Computed values

Task: estimate the r2SCAN+rVV10 result for the (001) face of CaAg₂Bi₂ [#129].
Answer: surface energy 0.6 J/m²

Task: estimate the r2SCAN result for LaAuGe [#186].
Answer: density 9.45 g/cm³, energy above competing phases -44 meV/atom, cohesive energy 4.72 eV/atom and states at Fermi level 0.20 per eV per atom

Task: estimate the the study of a defect (r2SCAN+rVV10, against HSE06's band edges) result for Cdᵢ in Al₂BiP [#122].
Answer: defect's formation energy in mid-gap, under the growth that favours it 2.36 eV and interstitial's formation energy in mid-gap, from its element 2.36 eV

Task: estimate the r2SCAN+rVV10 result for LaGaSn [Cmcm] (no spin).
Answer: computed band gap 0.0 eV

Q: What does r2SCAN give for Sn₇WO₁₆ [#148]?
A: The shear modulus is 94 GPa and the Young's modulus is 245 GPa.

Task: estimate the r2SCAN result for the (100) face of Sc₄NiIr₃ [#139].
Answer: work function 4.0 eV

Q: What does r2SCAN give for BaIn₂O₄ [#14]?
A: The shear modulus is 47 GPa and the Young's modulus is 126 GPa.

Task: estimate the r2SCAN+rVV10 result for Cu2HgIn2S5 [Cm].
Answer: density 5.46 g/cm³, energy above competing phases 15 meV/atom, cohesive energy 3.51 eV/atom and states at Fermi level 0.00 per eV per atom

Task: estimate the r2SCAN+U result for CaMnZr₂O₆ [#146].
Answer: formation energy -3.4 eV per atom

Task: estimate the r2SCAN+rVV10 result for SrCd₂Sb₂ [#164].
Answer: bulk modulus 45 GPa

Task: estimate the r2SCAN+rVV10 result for V(In)⁰ in InAsSe [#63].
Answer: change of the net moment by a vacancy 0.00 μB

Q: What does PBEsol give for Ba₁₅Sn₈MoTe₂₄ [#1]?
A: The volume is 38 Å³ per atom.

Q: What does HSE06 give for Sr₄GeSiS₈ [#26]?
A: The computed least direct gap is 3.44 eV.

Task: estimate the r2SCAN result for Ca₄Ga₃Ge [#25].
Answer: volume 26 Å³ per atom

Q: What does r2SCAN give for In4As3P [Pmm2]?
A: The formation energy is -0.4 eV per atom.

Q: What does HSE06 give for tetragonal spinel CuRh₂O₄?
A: The net magnetic moment is 0.0 μB per atom.

Q: What does r2SCAN+D4 give for AlAsO3 [R-3]?
A: The lowest optical vibration at Γ is 192 cm⁻¹, the highest vibration at Γ, with the longitudinal shift is 856 cm⁻¹ and the static permittivity across the layers is 5.05.

Q: What does G0W0 with spin-orbit coupling give for Bi₂SeS₂ [#166]?
A: The computed band gap is 0.7 eV.

Task: estimate the r2SCANh result for Magnéli phase V₅O₉.
Answer: volume 10 Å³ per atom
In the lab, it shows a volume of 9.99 Å³/atom (diffraction).

Q: What does r2SCAN+rVV10 give for HfSnTe₄ [#36]?
A: The density is 7.02 g/cm³, the energy above competing phases is 22 meV/atom and the cohesive energy is 3.91 eV/atom.

Q: What does r2SCAN give for Ag₈Hg₄NiGe₃O₁₆ [#1]?
A: The largest atomic moment is 0.62 μB, the magnetisation is 0.00 T and the lead of parallel spins over the best other order is 6 meV per magnetic atom.

Task: estimate the r2SCAN result for KCaBr₃ [#63].
Answer: net magnetic moment 0.0 μB per atom

Q: What does PBEsol give for CaMoO3 [Pnma]?
A: The volume is 12 Å³ per atom.
As measured, CaMoO3 (Pnma) has a volume of 11.84 Å³/atom (diffraction).

Q: What does r2SCAN give for L21 Ru₂NbAl?
A: The shear modulus is 135 GPa and the Young's modulus is 343 GPa.

Task: estimate the HSE06 result for Bi₂Cd₃Al₂Te₃ [#160].
Answer: computed band gap 0.7 eV

Task: estimate the r2SCAN result for AgZn₃InS₅ [#1].
Answer: density 4.48 g/cm³, energy above competing phases 15 meV/atom and cohesive energy 3.25 eV/atom

Q: What does r2SCAN+rVV10 give for the (001) face of BaHfSe₃ [#2]?
A: The surface energy is 0.4 J/m².

Task: estimate the HSEsol result for 4H-SiC.
Answer: computed band gap 3.1 eV
Measurements on it find a band gap of 3.2 eV (4H, 298 K).

Q: What does r2SCAN give for wurtzite CdS?
A: The density is 4.73 g/cm³ and the cohesive energy is 2.81 eV/atom.
Experiment gives it a density of 4.826 g/cm³ (hexagonal, single crystal, 298 K) and a cohesive energy of 2.85 eV per atom (Born-Haber cycle).

Q: What does a learned potential, harmonic, on a structure that the potential relaxed and DFT didn't give for Ba₃V₂O₈ [#166]?
A: The lowest optical phonon at Γ (negative if imaginary) by a learned potential is 39 cm⁻¹, the highest phonon at Γ without the LO shift by a learned potential is 871 cm⁻¹, the lowest phonon among the waves that double the cell (negative if imaginary) by a learned potential is 24 cm⁻¹, the most imaginary phonon (negative, or 0 if there is none) by a learned potential is 0 cm⁻¹, the top of the phonon spectrum by a learned potential is 950 cm⁻¹ and the mean phonon frequency by a learned potential is 334 cm⁻¹.

Task: estimate the py-sc-fermi, on r2SCAN's energies with HSE06's band edges result for TiGe₄O₁₀ [#2].
Answer: log10 of the free electrons per cm³ at 300 K 13.5, Fermi level at 300 K, below the conduction-band bottom 0.39 eV and log10 of the dissolved donor atoms per cm³ 18.8

Q: What does r2SCAN give for BaVN₂ [#64]?
A: The electronic permittivity by r2SCAN is 13.78.